DFT results

antiperovskite Na3OCl, +1% (111) biaxial strain; PET-OMAD-S (machine-learned potential); cell volume per atom 18.3 Å^3/atom [observed: unstrained Na3OCl (Pm-3m): volume 18.18 Å³/atom (diffraction)]
TaHfVC3 (space group P-3m1), P-3m1 site ordering, fraction of unlike pairs = 0%; DFT-PBEsol; theoretical bandgap 0.00 eV
BaGa2Si2O8 (space group P-3); SevenNet-l3i5 (machine-learned potential); bulk modulus B 79 GPa
Al6Pt3Ni (space group P3m1); DFT-PBEsol; mass per unit volume 8.736 g/cm^3; average nearest-neighbor distance ⟨dNN⟩ 2.493 Å; a-axis lattice constant 4.156 Å; cell length c 10.24 Å; mean distance between the nickel site and the 11 closest atoms 2.617 Å
ordered Mg0.25Cd0.5Zn0.25Te (space group Cm); DFT (LDA); cell volume per atom 31.8 Å^3/atom
barium selenite (BaSeO3) (space group P21/m); DFT-PBEsol; elastic Debye temperature θD 286.8 K
In3FeLu2 (space group P63/mmc); DFT-PBE; magnetic moment per atom 0.00 μB per atom
AlIn2ScO6 (space group R3), R3 site ordering, fraction of unlike pairs = 100%; SevenNet-l3i5+D3(BJ) (machine-learned potential); ΔE relative to the R3 ordered structure (42% unlike pairs) -1.854 meV/atom
GaAl7As4Sb4 (space group Cm), +3% biaxial strain in the (100) plane; MS2; hole effective mass (harmonic mean over directions) 0.232 m_0
Hf4ZrSe10 (space group P-3m1), +1.2% biaxial strain in the (0001) plane; PBE+D3(BJ) (remark: doubtful: the gap is so narrow that the bands may be inverted); hole effective mass (harmonic mean over directions) 0.394 m_0
B2 MnV; DFT-PBE; cell volume per atom 11.8 Å^3/atom [observed: volume 12.19 Å³/atom (diffraction)]
hafnium orthosilicate (HfSiO4) (space group Cmmm); r2SCAN+rVV10 (remark: doubtful: it includes the strain energy of another functional's geometry); formation energy from the elements -3.29 eV atom⁻¹ [observed: HfSiO4 (hafnon (zircon structure), I41/amd): formation enthalpy -2050.6 kJ/mol (298 K, drop solution calorimetry)]